Compound	Symmetry	System	Method	Remark	Result	experiment
Ga4AlSb5	I-4m2	-	r2SCAN	-	effective mass of electrons 0.04 m_0	-
caesium hexafluoroplatinate(IV)	P3̄m1, trigonal	(112̄0) surface plane, 9.3 Å slab	LDA	-	CBM depth below vacuum 4.46 eV	-
K1 S4 Si1 Y1	P2₁, monoclinic	substitutional zirconium impurity at the yttrium site, on 1 of 4 sublattice sites	PBEsol	-	M_tot per cell 1 μ_B; maximum site-projected spin moment 0.486 μ_B	-
Al1 Pb2 Zr5(101) surface	I4/mcm, tetragonal	7.4 Å slab	PBEsol	-	surface energy 1.70 J/m²	-
Pb3 S1 Se1 Te2 Zn1	Pm, monoclinic	-	HSE06	-	V/N 31.3 Å^3/atom	-
LaIr2GeP	P4/nmm	(100) surface, 6.2 Å film	HSE06	-	electron work function 4.00 eV	-
Ca1 Sb1 Sc1	P4/nmm, tetragonal	neutral xenon in an interstitial position, 24-atom host supercell	r2SCAN	-	average DOS within approximately ±0.4 eV of the Fermi level 0.778 states/eV per atom	-
Cu1 Ir4	I4/m, tetragonal	-	WC	-	average DOS within approximately ±0.4 eV of the Fermi level 0.931 states/eV per atom	-
ordered ScPt₅Si₀.₅Ge₀.₅	I4/mmm, tetragonal	-	r2SCAN+rVV10	-	V/N 15.7 Å^3/atom	-
Ta3Re3S11Cl	P1	close pair	rVV10	doubtful: the reference from which the result counts may be unsound	pair interaction energy (negative = attractive) 0.692 eV	-
HfAuAl	P-6m2	neutral Al vacancy, 36-atom cell	r2SCAN	-	average outward movement of the atoms coordinating the defect site -0.136 Å; largest displacement of a host atom 0.195 Å	-
Ba1 F5 Y1	Immm, orthorhombic	-	HSE06	-	V/N 21.7 Å^3/atom	-
ordered Mn₂FeGe₀.₅Si₀.₅	P4̄m2, tetragonal	substitutional arsenic impurity at the germanium site, on 1 of 4 sublattice sites	PBEsol	doubtful	cell parameter a 3.944 Å; unit-cell parameter c 5.587 Å; average nearest-neighbor distance at the 8-coordinate dopant site 2.413 Å; ΔV_atom/V_atom -0.077 %	-
dinickel silicide(111) surface	Fm3̄m, cubic	6.1 Å slab	vdW-DF3-opt1	doubtful: it includes the strain energy of another functional's geometry	surface energy 1.64 J/m²	-
Cd2 Se1 Te2 Zn1	P3m1, trigonal	substitutional sulfur impurity at the tellurium site (site 3 of 4), on 1 of 16 sublattice sites	r2SCAN+D3(BJ)-ATM	-	calculated largest E_g near the Fermi energy 0.647 eV; calculated energy gap between occupied and unoccupied states 0.647 eV	-
GeSbTe3	-	As substituting for Ge in a sheet, 25% As	HSE06	doubtful	electron work function 4.99 eV	-
Au3 Bi3 In4	P3m1, trigonal	-	HSE06	-	calculated electronic band gap 0.00 eV	-
O6 Ru1 Ti2 V1	R3, rhombohedral	neutral titanium on the ruthenium site, 40-atom host supercell	r2SCAN	-	average outward movement of the atoms coordinating the defect site -0.064 Å; largest displacement of a host atom 0.077 Å	-
ordered Mg₀.₂₅Cd₀.₅Zn₀.₂₅Se(112̄0) surface	P3m1, trigonal	4.2 Å slab	r2SCAN+D3(BJ)	-	calculated min. direct gap 2.884 eV	-
Ba3 O8 Pb5	I4mm, tetragonal	-	rev-vdW-DF2	doubtful: it relaxed to a cell whose proportions differ from the given one's by over 8%	V/N 19.7 Å^3/atom	-
Si6 Sn1	C2/m, monoclinic	-	PBEsol	-	calculated energy gap between occupied and unoccupied states 0.039 eV	-
C5 Mo1 Si3 Ti1	P3m1, trigonal	substitutional niobium impurity at the titanium site, on 1 of 4 sublattice sites	r2SCAN	-	cell parameter a 3.133 Å; unit-cell parameter c 13.48 Å; average nearest-neighbor distance at the 4-coordinate dopant site 2.042 Å; ΔV_atom/V_atom 0.435 %	-
GaAlO3	Cm	-	LDA	-	calculated largest E_g near the Fermi energy 2.938 eV; calculated energy gap between occupied and unoccupied states 2.938 eV	GaAlO3 (alloy, R-3c): band gap = 6.45 eV (film, XPS energy-loss onset)
Ag1 Co2 Cu1(112̄0) surface	R3m, rhombohedral	3.9 Å slab	HSE12s	doubtful: the run may have ended in a false, metastable or unconverged electronic or spin state	average DOS within approximately ±0.2 eV of the Fermi level 0.316 states/eV per atom; spin polarization near E_F -15.83 %; maximum site-projected spin moment 2.483 μ_B	-